First-principles data

formula, symmetry, functional, remark, polycrystalline P-wave velocity [km/s], "speed of sound (shear waves, polycrystal) [km/s]", elastic-constant Debye temperature T_D [K], measured
Al-Co compound Al3Co, Pm-3m, DFT-PBE, -, 7.002, 3.787, 525.9, -
rock-salt NaF, Fm-3m, PET-MAD-S 1.6 (machine-learned potential), -, 5.873, 3.448, 495.1, "longitudinal speed of sound 5.67 km/s (298 K), transverse speed of sound 3.33 km/s (isotropic speed), Debye temperature 492 K (cubic, single crystal)"
spinel CdCr2S4, -, PET-OMat-S (machine-learned potential), -, 5.126, 2.406, 298.9, "Debye temperature 415 K (calorimetric, from heat capacity, 172-673 K)"
In6AlGaN8, Cm, GFN1-xTB (tight binding), -, 4.638, 2.374, 313.9, -
AlInO3, R3c, DFT (LDA), -, 7.309, 4.135, 636.4, -
CdMg2ZnTe4 (cadmium magnesium zinc telluride), Pm, DFT-PBEsol, -, 3.500, 1.697, 178.6, -
Pd-Ni compound PdNi, P-6m2, DFT-PBEsol, -, 5.212, 2.446, 350.9, -
In8AlGaP2As8, Pm, PET-OMat-S (machine-learned potential), -, 4.250, 2.386, 261.0, -
InGa5As2P4, P1, PET-OMAD-S (machine-learned potential), -, 5.096, 2.873, 340.8, -
Al3InGa2P3As3, Cm, PET-MAD-S 1.6 (machine-learned potential), -, 5.537, 3.161, 370.9, -
Co-Ti compound CoTi, Pm-3m, PET-OMat-S (machine-learned potential), -, 5.849, 3.046, 428.8, "Debye temperature 400 K (from elastic constants, quoted from Siethoff)"
Zn4Te3Se, P-43m, MACE-MPA-0 (machine-learned potential), -, 3.777, 1.997, 218.2, -
Si6SnGe5, P31m, GFN1-xTB (tight binding), -, 5.740, 3.085, 357.4, -
Sn6Ge8Si5C, Pm, SevenNet-0 (machine-learned potential), -, 4.044, 1.922, 221.4, -
Cd8TeSe7, P3m1, DFT-PBEsol, -, 3.514, 1.568, 170.6, -
perovskite RbMnF3, -, PET-OMat-S+D3(BJ) (machine-learned potential), not the ground state, 4.943, 2.695, 357.3, "longitudinal speed of sound 5.115 km/s (cubic perovskite, 300 K, isotropic Hill average of measured single-crystal elastic constants, ultrasonic pulse), transverse speed of sound 2.811 km/s (cubic perovskite, 295 K, Hill average of single-crystal elastic constants, ultrasonic pulse), Debye temperature 375 K (300 K, from elastic constants)"
MgO, Fm-3m, PET-OMat-S (machine-learned potential), -, 9.420, 5.794, 894.4, "longitudinal speed of sound 9.67 km/s (rock salt, 300 K, Hill average of single-crystal constants, ultrasonic pulse), transverse speed of sound 6.05 km/s (rock salt, polycrystal), Debye temperature 946 K (calorimetric, low-temperature limit)"
CdMgZn2Se2Te2, Cmm2, DFT-PBE, -, 3.731, 1.925, 208.9, -
InGa2Al2P5, Pm, MACE-MPA-0+D3(BJ) (machine-learned potential), -, 6.233, 3.321, 398.5, -
rock-salt SnS, Fm-3m, SevenNet-0 (machine-learned potential), -, 3.933, 1.925, 220.1, "SnS (Pnma): longitudinal speed of sound 3715 m/s (ultrasonic pulse echo), transverse speed of sound 1701 m/s (ultrasonic pulse echo), Debye temperature 198 K (from elastic constants, ultrasonic pulse echo)"
Ru-Co-Ni compound RuCo3Ni2, Pmmm, DFT-PBEsol, -, 6.218, 3.288, 493.2, -
Mg2CdZn3O6 (magnesium cadmium zinc oxide), C2, DFT-PBE, -, 5.857, 2.782, 397.1, -
InAl4GaN6 (indium aluminum gallium nitride), P1, PET-MAD-S 1.6+D3(BJ) (machine-learned potential), -, 8.602, 4.914, 726.0, -
CdTe (cadmium telluride), -, AM05, -, 3.175, 1.585, 162.4, "longitudinal speed of sound 3.4 km/s (zincblende, 300 K), transverse speed of sound 1.7 km/s (zincblende, 300 K), Debye temperature 160 K (cubic)"
Nb2Mo2Se3S3, Pm, GFN1-xTB (tight binding), -, 4.259, 2.471, 310.9, -
K5NaMnCl8 (potassium sodium manganese chloride), Immm, DFT-PBEsol, -, 3.889, 2.176, 232.9, -
diamond (C), -, AM05, -, 18.05, 12.21, 2232, "longitudinal speed of sound 18000 m/s (diamond, average value), transverse speed of sound 12300 m/s (diamond), Debye temperature 1860 K (diamond)"
K2Y2SO3, Pm, DFT-PBEsol, -, 5.414, 3.066, 384.9, -
Al5PSbAs3, Cm, PET-OMat-S (machine-learned potential), -, 5.754, 3.307, 378.3, -
Ga2TeS2, P1, DFT-PBE, -, 3.455, 2.000, 220.3, -
InGa5Al2P6Sb2, Pm, MACE-MPA-0+D3(BJ) (machine-learned potential), -, 5.016, 2.545, 300.4, -
rocksalt PbSe, Fm-3m, AM05, -, 3.297, 1.879, 201.6, "longitudinal speed of sound 3220 m/s (NaCl type), transverse speed of sound 1750 m/s, or 1.75 km/s (300 K, ultrasonic pulse-echo), Debye temperature 138 K (200 K, calorimetric)"